Calculated properties

Within PBE, MoCr3 (space group Cmmm) (+1% uniaxial strain along [010]) is found to have a density of states within about 0.2 eV of the Fermi level of 0.774 states/eV per atom and a mean Fermi velocity of 4.735 10⁵ m/s.
Within PET-MAD-S 1.6 (machine-learned potential), Ge₃Si₃N₈ (space group Pm, no. 6) ((010) in-plane biaxial strain of +1.6%) is found to have a volume of 11.6 Å³/atom.
Pt3NiGeSi3 (space group Pm) was studied in SCAN, where its calculated band gap equals 0.00 eV.
Within revPBE+D3(BJ)-ATM, the scandium indium nitride ScInN₂ (space group P3m1, no. 156) ((0001) in-plane biaxial strain of -3%) is found to have a lowest optical phonon at the zone centre (negative if imaginary) of 101.3 cm⁻¹ and a mean electronic relative permittivity of 6.646.
Within PBE+D3(BJ), AlSb (space group F-43m) is found to have a shear modulus (Hill average) of 29.49 GPa, a Young's modulus (Hill average) of 74.97 GPa, an elastic constant C11 of 81.50 GPa, an elastic constant C12 of 41.14 GPa and an elastic constant C44 of 38.02 GPa. When it is measured, the shear modulus is 31.9 GPa, the Young's modulus is 83 GPa (polycrystal, 298 K), the C11 is 87.69 GPa (zinc blende, 300 K), the C12 is 44.27 GPa (single crystal, 300 K) and the C44 is 41.5 GPa (300 K).
RuO2 (space group Fm-3m) was studied in PBE, where its energy relative to the Pa-3 structure equals 127.4 meV/atom.
Within LDA, LaTiO₂S (space group P4/mmm, no. 123) (at a pressure of 8 GPa) is found to have a density of states within about 0.2 eV of the Fermi level of 0.338 states/eV per atom.
Within PBE0, SeS₂ (space group C2, no. 5) ((010) in-plane biaxial strain of -1%) is found to have a calculated smallest direct gap of 3.238 eV.
Within rSCAN, Ge₃SO₆ (space group Cmcm, no. 63) (at a pressure of 2 GPa) (remark: doubtful) is found to have a hole mass (harmonic mean over directions) of 2.384 m_e.
Within EAM (force field), intermetallic TiMo (space group Pmm2, no. 25) is found to have a volume of 16.5 Å³/atom.
Within GW (G0W0 from PBE), MgZnO2 (space group P-6m2) is found to have a calculated smallest direct gap of 3.752 eV. As measured, MgZnO2 (alloy, P63mc) has a band gap of 4.5 eV (film).
C15 HfZn2 (space group Fd-3m) was studied in CHGNet 0.3.0 (machine-learned potential), where its longitudinal speed of sound in a polycrystal equals 3.271 km/s, its transverse speed of sound in a polycrystal equals 1.363 km/s and its elastic Debye temperature equals 179.9 K. In the lab, HfZn2 (Fd-3m) shows a Debye temperature of 289 K (cubic Laves, MgCu2 type, calorimetric, low-temperature heat capacity).